With r²SCAN and r²SCAN+rVV10, we obtain for WMoS4 (space group No. 35) a static dielectric constant of 11.0.
Calculations on inverse spinel NiAl2O4 (space group No. 74) with PBEsol+U yield a static dielectric constant of 9.1. When NiAl2O4 (alloy, Fd-3m) is measured, the static permittivity is 8.04 (microwave measurement).
Calculations on BaSr3Bi2O (space group No. 107) with r²SCAN and r²SCAN+rVV10 yield a static dielectric constant of 17.7.
With r²SCAN+U and HSE06, we obtain for Sr2CrZrO6 (space group I4/m) a static dielectric constant of 48.4.
Calculations on MgBe2Se3 (space group No. 9) with r²SCAN yield a static dielectric constant of 7.7.
Calculations on Gd2SiO5 (space group No. 15) with r²SCAN and HSE06 yield a static dielectric constant of 12.0.
Calculations on Fe2ScF9 (space group No. 164) with r²SCAN+U and HSE06 yield a static dielectric constant of 7.8.
Calculations on CsHoZnTe3 (space group No. 63) with r²SCAN and r²SCAN+rVV10 yield a static dielectric constant of 11.4.
With r²SCAN, we obtain for Ag2Ga2TeS3 (space group No. 5) a static dielectric constant of 10.1.
Calculations on NiV2O6 (space group P-1) with PBEsol+U yield a static dielectric constant of 15.7.
Calculations on SnIr2S5 (space group No. 10) with r²SCAN and r²SCAN+rVV10 yield a static dielectric constant of 12.2.
Calculations on LiBrO4·3H2O (space group No. 186) with r²SCAN and r²SCAN+rVV10 yield a static dielectric constant of 5.4.
With r²SCAN, we obtain for PbFCl-type NdSeF a static dielectric constant of 15.7.
Calculations on FeVMoO7 (space group P-1) with r²SCAN+U and HSE06 yield a static dielectric constant of 11.4.
With r²SCAN+U and HSE06, we obtain for Sr2GaWO6 (space group No. 14) a static dielectric constant of 24.7.
With r²SCAN+U and HSE06, we obtain for Sr2CrSnO6 (space group C2/m) a static dielectric constant of 24.9.